Simulation summary

C4PbSi3 (space group Cm, no. 8)
functional: PET-MAD-S 1.6 (machine-learned potential)
remark: without LO-TO splitting
highest-frequency Γ mode without LO–TO splitting: 856 1/cm

O5SbTa (space group I4mm, no. 107), pressurized to 5 GPa
functional: GGA-PBEsol
volumetric strain: -3.897 %

BiI6Sb, freestanding sheet
functional: PET-OMAD-S (machine-learned potential)
lowest zone-centre optic mode frequency (negative when imaginary): 23.22 1/cm

KScTi2O6 (space group Amm2)
functional: GGA-PBE
me*: 5.13 m₀

PtRu2Ta (space group Fm-3m, no. 225), with the lattice vectors of TiTaRu2
functional: GGA-PBE
mean nearest-neighbour distance: 2.710 Å
average of the 8 shortest interatomic distances from the Pt site: 2.710 Å

zinc blende ClCu
functional: r²SCAN
harmonic average of the effective mass of holes over crystal directions: 1.012 m₀
measured: hole mass = 1.8 m_e (single crystal)

wurtzite BP (space group P63mc, no. 186)
functional: GGA-PBE
a-axis length: 3.198 Å
cell parameter along the c axis: 5.303 Å
mass density: 2.954 g/cm^3
mean nearest-neighbour distance: 1.963 Å
minimum nearest-neighbour distance for B: 1.963 Å
measured: BP (cubic, F-43m): density = 2.97 g/cm³ (theoretical density)

Cu3Ni3Sn2 (space group Pm, no. 6), uniaxial [001] strain of +1.5%, laterally clamped
functional: GGA-PBEsol
mean density of states in a window of roughly ±0.2 eV centred on EF: 0.517 states/eV per atom
strain energy: 1.892 meV per atom
σ (uniaxial, tension positive): 3.175 GPa

zinc-blende GaAs (space group F-43m), +4.5% uniaxial strain along [110]
functional: bond-order (force field)
V/N: 23 Å^3/atom
measured: unstrained GaAs (F-43m): volume = 22.59 Å³/atom (diffraction)

LiI (space group Fm-3m), at 3 GPa
functional: GGA-PBE
remark: without LO-TO splitting
highest-frequency Γ mode without LO–TO splitting: 191 1/cm
measured: LiI (Fm-3m): highest zone-centre phonon = 144 cm⁻¹ (film, far-infrared transmission)

ordered BaZr0.5Ti0.5O3 (space group Fm-3m, no. 225)
functional: DFT-LDA
me*: 0.60 m₀

CGa2S (space group P3m1, no. 156)
functional: GW (G0W0@LDA)
calculated direct band gap: 1.698 eV